crystal  symmetry  case  expt.  functional  remark  result
tetragonal calcium tungsten oxide  -  +3% (100) biaxial strain, out-of-plane dimension fixed  -  r2SCAN  -  calculated smallest direct gap 4.495 eV
C$_{10}$Br$_{8}$  P2$_{1}$/c  -  -  DSH  -  calculated smallest direct gap 3.823 eV
La$_{2}$Te$_{2}$S  R$\bar{3}$m  -  -  GW (G0W0 from r²SCAN)  -  calculated smallest direct gap 2.224 eV
zirconium diselenide  R$\bar{3}$m  -  ZrSe2 (P-3m1): smallest direct gap 1.61 eV  PBEsol0  -  calculated smallest direct gap 2.473 eV
cadmium zinc sulfide (Cd$_{2}$ZnS$_{3}$)  I4/mmm  -  -  HSE06  -  calculated smallest direct gap 1.969 eV
cesium tungsten oxide (Cs$_{4}$WO$_{5}$)  I4  -  -  mBJ  -  calculated smallest direct gap 4.675 eV
BiGaWO6  P312  -  -  DD-r²SCANH  -  calculated smallest direct gap 3.195 eV
BaSrAl$_{4}$Te$_{4}$Se$_{4}$  C222  -  -  r²SCANh  -  calculated smallest direct gap 3.491 eV
mercury(I) fluoride  I4/mmm  -  -  HSEsol  -  calculated smallest direct gap 3.601 eV; hole mass (harmonic mean over directions) 2.786 m_e
stannic oxide  I4/m  +1.12% shear deformation between [100] and [001]  unstrained SnO2 (P42/mnm): band gap 3.6 eV (300 K, optical)  HSE06@PBE  -  calculated smallest direct gap 3.761 eV
HgAl$_{4}$P$_{4}$Te  R3m  -  -  HSE06  -  calculated smallest direct gap 1.235 eV
Rb$_{2}$Sb$_{2}$SSe$_{3}$  P1  -  -  HSE06  -  calculated smallest direct gap 2.285 eV
yttrium oxybromide  R$\bar{3}$m  -  -  HSE06+D3  -  calculated smallest direct gap 5.418 eV; shear modulus (Hill average) 15.85 GPa; Young's modulus (Hill average) 41.01 GPa; elastic constant C11 120.9 GPa; elastic constant C12 39.85 GPa; elastic constant C13 8.64 GPa
C8H7SbS2  P21  -  -  r²SCAN+rVV10  -  calculated smallest direct gap 0.911 eV
CaSnTe2  P4/mmm  -  -  TASK  doubtful  calculated smallest direct gap 0.668 eV
ZnS  P3m1  -  ZnS (sphalerite, F-43m): band gap 3.6 eV  r²SCANh+SOC  -  calculated smallest direct gap 3.391 eV
sodium bismuth silver chloride (NaBiAg$_{2}$Cl$_{6}$)  R3  pressure: 6 GPa  -  GW (G0W0 from HSE06)  -  calculated smallest direct gap 5.171 eV
cubic barium titanium oxide  Pm$\bar{3}$m  +4.5% shear deformation between [001] and [110]  unstrained BaTiO3 (Pm-3m): band gap 3.41 eV (thermal gap from high-temperature equilibrium conductivity (above 600 C), conductivity minimum vs PO2)  GW (G0W0 from PBE)  -  calculated smallest direct gap 2.924 eV
Li2BaGeSTeSe2  Cm  on the lattice of Li2BaSiSTeSe2  -  HSEsol  -  calculated smallest direct gap 1.872 eV
MgPb2SnS4  C2/m  -  -  HSE06  -  calculated smallest direct gap 1.123 eV
CuAu-ordered copper indium sulfide  P$\bar{4}$m2  -1.6% biaxial strain parallel to (001)  unstrained CuInS2 (chalcopyrite, I-42d): band gap 1.5 eV (298 K)  evGW0@r²SCAN  -  calculated smallest direct gap 0.613 eV; median energy of the optical transitions 5.043 eV
C$_{12}$H$_{14}$Cl$_{4}$N$_{4}$O$_{2}$Pt  P$\bar{1}$  pressure: 6 GPa  -  HSE06+D3(BJ)  -  calculated smallest direct gap 2.669 eV
magnesium cadmium mercury telluride (Mg$_{2}$CdHgTe$_{4}$)  I$\bar{4}$  +1.5% biaxial strain parallel to (001)  -  HSE06  -  calculated smallest direct gap 1.820 eV; hole mass (harmonic mean over directions) 0.331 m_e; energy relative to the unstrained cell 1.816 meV/atom; mean in-plane stress, positive in tension 0.578 GPa
barium cadmium titanium selenide (BaCdTiSe$_{4}$)  P2$_{1}$/m  -  -  PBEsol  -  calculated smallest direct gap 1.401 eV